DFT results

At the CHGNet 0.3.0 (machine-learned potential) level, TaNb₅N₆ (P-62m) (+1.6% biaxial strain in the (0001) plane, other dimensions held) shows a strain energy of 7.809 meV per atom and a half-trace of the in-plane stress tensor (compression negative) of 6.556 GPa.

At the PBE level, SrVO₃ (Pm-3m) (on the lattice of SrMoO3) shows a mean NN distance of 2.164 Å and a mean bond length between the V site and its 6 nearest neighbours of 1.999 Å.

At the PBE0@PBE level, LaYAl₂O₆ (R32) (-0.75% biaxial strain in the (10-10) plane) shows a calculated lowest direct bandgap of 7.396 eV.

According to PBEsol, Pb₂TiRuO₆ (I4/m) has a density of states within about 0.2 eV of the Fermi energy of 0.316 states/eV per atom, a spin polarization near the Fermi level of -51.73 % and a largest atomic spin magnetic moment of 1.310 μ_B.

At the MS2 level, Ta4Si3Ge (Pmmm) shows a density of states within about 0.2 eV of the Fermi energy of 0.405 states/eV per atom.

According to PBE+rVV10L, rock-salt PbSe (Fm-3m) (+1% biaxial strain in the (001) plane) has a strain energy of 2.299 meV per atom and a half-trace of the in-plane stress tensor (compression negative) of 1.273 GPa.

According to MACE-MPA-0 (machine-learned potential), Sr₃HfSn₂O₉ (P4/mmm) has an elastic modulus C44 of 77.89 GPa, a Hill-averaged Poisson ratio of 0.246, an aggregate compressional wave velocity VP of 6.382 km/s, a transverse wave speed cT in a polycrystalline solid of 3.702 km/s and a Debye temperature ΘD from the average sound velocity of 508.0 K.

According to non-SCC DFTB (tight binding), w-BN (P6₃mc) (+3% biaxial strain in the (0001) plane, other dimensions held) has a strain energy of 24.04 meV per atom and a half-trace of the in-plane stress tensor (compression negative) of 18.53 GPa.

At the PBEsol level, thiogallate-type CdAl₂S₄ shows an average volume per atom of 22.1 Å3/atom. Measurements on CdAl2S4 (I-4) find a volume of 22.82 Å³/atom (diffraction).

At the PBE level, Mn₅Pt₂Pd₃ (P2/m) (+3.6% biaxial strain in the (010) plane, other dimensions held) shows a mean NN distance of 2.765 Å, a minimum first-shell coordination distance d_min of Pt of 2.753 Å and a largest Pt–ligand distance in the first coordination shell of 3.104 Å.

At the PBE level, TiNiAl (Amm2) shows a magnetic moment of 0.18 μ_B/atom.

According to LAK, Co₂Al₁₃Sn (Amm2) has a density of states within about 0.4 eV of the Fermi energy of 0.485 states/eV per atom.

At the mBJ level, GeSi2N4 (Cc) (-2.25% biaxial strain in the (001) plane) (remark: doubtful) shows a hole effective mass (harmonic mean over directions) of 1.422 m0.

At the PBEsol level, Ga4NPAs2 (I-4) (-1% biaxial strain in the (001) plane) shows a cell parameter a of 5.278 Å, a c-axis length of 10.57 Å, a density ρ of 5.345 g/cm³, a mean NN distance of 2.145 Å, a minimum first-shell coordination distance d_min of P of 2.334 Å and a largest P–ligand distance in the first coordination shell of 2.334 Å.

According to PBE, ordered Hf₀.₅Zr₀.₂₅Ti₀.₂₅N (Pmm2) (+1% biaxial strain in the (001) plane) has a density of states within about 0.2 eV of the Fermi energy of 0.365 states/eV per atom, a strain energy of 3.455 meV per atom and a half-trace of the in-plane stress tensor (compression negative) of 4.959 GPa.

At the PBE level, Ge₂Sc₂S₅ (P-3m1) shows a hole effective mass (harmonic mean over directions) of 0.532 m0.

At the RPBE level, MgGeN₂ (P3m1) (remark: doubtful) shows a modulus of rigidity (Hill average) of 60.70 GPa, a Young's modulus E in the Hill approximation of 154.0 GPa, an elastic modulus C11 of 196.9 GPa, an elastic modulus C12 of 81.62 GPa, an elastic modulus C13 of 49.41 GPa and an elastic modulus C33 of 242.9 GPa.

According to PBEsol, PbTiS₄ (Cmmm) has a density ρ of 4.724 g/cm³, a mean NN distance of 2.434 Å, a cell parameter a of 8.375 Å, a unit-cell parameter b of 8.493 Å, a c-axis length of 3.788 Å and a mean bond length between the Ti site and its 6 nearest neighbours of 2.407 Å.

According to PBE, a sheet of CrOCl has a largest atomic spin magnetic moment of 3.078 μ_B.

According to r2SCAN, LiCuS (P-42m) has a bulk modulus of 71 GPa.

According to PBE, tetragonal Mo₅Si₃ (+1% biaxial strain in the (001) plane, other dimensions held) has a mean NN distance of 2.537 Å, a minimum first-shell coordination distance d_min of Mo of 2.457 Å and a largest Mo–ligand distance in the first coordination shell of 3.287 Å.

At the r2SCAN level, ordered Ta₀.₅Nb₀.₅As₀.₂₅P₀.₇₅ (Pmm2) (+1.2% uniaxial strain along [100]) shows an average volume per atom of 16.3 Å3/atom.

According to PBE+D3(BJ), TiMoSe2Te2 (P-6m2) (-1.6% biaxial strain in the (0001) plane) has a density of states within about 0.2 eV of the Fermi energy of 0.629 states/eV per atom, a strain energy of 5.152 meV per atom and a half-trace of the in-plane stress tensor (compression negative) of -1.810 GPa.

At the GFN1-xTB (tight binding) level, Al₃P₂As (C222) (+0.8% biaxial strain in the (001) plane) shows an average volume per atom of 21.6 Å3/atom.